{"formula": "Ge2Te3", "sg": "#162", "case": "(0001) face", "xc": "r2SCAN+D4", "E_surf [J/m^2]": 0.14}
{"formula": "HfNi12Zn3", "sg": "#229", "xc": "r2SCAN", "mass density [g/cc]": 9.81, "E_hull (compound itself excluded from the hull) [meV per atom]": 24, "cohesive energy (E_coh) [eV atom⁻¹]": 4.36, "DOS at the Fermi level [per eV per atom]": 0.54}
{"formula": "CaMgCu10", "sg": "#47", "xc": "r2SCAN", "net magnetic moment μ [μ_B/atom]": 0.00}
{"formula": "Bi2GeTe4", "sg": "R-3m", "xc": "r2SCAN+rVV10", "cell volume per atom [Å³/atom]": 32.5, "experiment": "volume = 29.61 Å³/atom (diffraction)"}
{"formula": "MnPdSb6", "sg": "#12", "xc": "r2SCAN+DMFT at 600 K with a fixed double counting, paramagnetic, with an assumed rate for phonons", "ρ_DMFT(600 K) [μΩ cm]": 193, "Seebeck coefficient S at T = 600 K from dynamical mean-field theory [μV/K]": 10.1}
{"formula": "LiNbO3-type lithium tantalate", "xc": "r2SCAN", "E_f [eV atom⁻¹]": -2.95, "experiment": "formation enthalpy = -1419.2 kJ/mol (hexagonal, 298 K)"}
{"formula": "Hf4IrTl", "sg": "P4/mmm", "case": "(001) surface", "xc": "r2SCAN+rVV10", "E_surf [J/m^2]": 1.55}
{"formula": "NiV2O4(SO3)2", "sg": "#2", "xc": "r2SCAN+U", "mass density [g/cc]": 3.64, "E_hull (compound itself excluded from the hull) [meV per atom]": 154}
{"formula": "Ga2SiS", "sg": "#122", "xc": "r2SCAN", "ion-clamped dielectric constant (r²SCAN)": 10.19}
{"formula": "Mn6AlGe", "sg": "#123", "xc": "r2SCAN+DMFT at 600 K with a fixed double counting, paramagnetic, from the conductivity under 0.5 eV", "plasma energy ħω_p from σ1(ω) below 0.5 eV in dynamical mean-field theory [eV]": 3.62}
{"formula": "Sc2ZrN3", "sg": "I4/mmm", "xc": "r2SCAN", "E_f [eV atom⁻¹]": -2.14}
{"formula": "EuRuB4", "sg": "#55", "case": "(110) face", "xc": "r2SCAN", "E_surf [J/m^2]": 2.41}
{"formula": "Cu4FeGe2S7", "sg": "#5", "xc": "Boltzmann equation in r2SCAN", "mean phonon Γ/ω at room temperature (r2SCAN BTE) [%]": 2.88}
{"formula": "In4AsP3", "sg": "#38", "xc": "DD-RSH-CAM with spin-orbit coupling", "theoretical energy band gap [eV]": 1.01}
{"formula": "Pb3GeO5", "sg": "P21", "xc": "HSE06", "HSE06 BTE lattice thermal conductivity κL in the best-conducting direction at room temperature [W/m-K]": 0.88}
{"formula": "Sr4BiNTe", "sg": "#107", "xc": "HSE06", "highest zone-centre vibrational wavenumber from HSE06, excluding the LO shift [cm^-1]": 323, "HSE06 integrated intensity of the strongest infrared band [km/mol per formula unit]": 2491, "volume-normalized sum of all IR mode intensities calculated with HSE06 [km/mol per Å³]": 19.11, "fraction of the total IR intensity in the strongest line (HSE06) [%]": 59, "wavenumber of the most intense infrared band calculated with HSE06 [cm^-1]": 301}
{"formula": "Co2Al", "sg": "#164", "xc": "r2SCAN", "bandwidth of hyperbolic dispersion [eV]": 0.00, "CIE 1976 a,b chroma": 12, "CIELAB lightness": 76, "a*": 11, "b* component in CIE L*a*b* color space": 4, "lowest principal plasma energy [eV]": 5.56}
{"formula": "calcium metagermanate wollastonite", "sg": "#2", "xc": "r2SCAN", "high-frequency dielectric constant ε∞": 2.96, "lowest optical phonon frequency [cm^-1]": 65, "maximum phonon frequency ω_max at Γ (with NAC) [cm^-1]": 943, "polar coupling factor 1/ε(∞) − 1/ε(0)": 0.207}
{"formula": "NbNi4P2", "sg": "#136", "xc": "r2SCAN", "cell volume per atom [Å³/atom]": 11.6}
{"formula": "Zr3GeO", "sg": "#63", "xc": "r2SCAN, from the optical spectrum", "ωp,intra [eV]": 3.01}
{"formula": "BaTb2Te4", "sg": "#62", "xc": "a fit to the RPA's screening (on r2SCAN's bands)", "inverse screening length [Å⁻¹]": 1.17}
{"formula": "Y2Ge", "sg": "#63", "xc": "r2SCAN", "E_f [eV atom⁻¹]": -0.75}
{"formula": "chalcopyrite BeSnAs2", "xc": "HSE06", "theoretical minimum vertical gap between the valence and conduction bands [eV]": 1.51}
{"formula": "MgBe2Te3", "sg": "Cc", "xc": "Boltzmann equation in the hybrid HSE06", "proportion of lattice thermal conductivity due to interband phonon tunnelling at room temperature (Boltzmann transport, HSE06) [%]": 0.69, "κL,max/κL,min (HSE06, 300 K)": 1.08, "smallest principal value of the lattice thermal conductivity tensor at room temperature (HSE06) [W/m-K]": 15.42, "average frequency-normalised phonon broadening at room temperature at the HSE06 level [%]": 0.5, "mean phonon thermal conductivity at room temperature from Boltzmann transport with the HSE06 hybrid functional [W/m-K]": 16.17}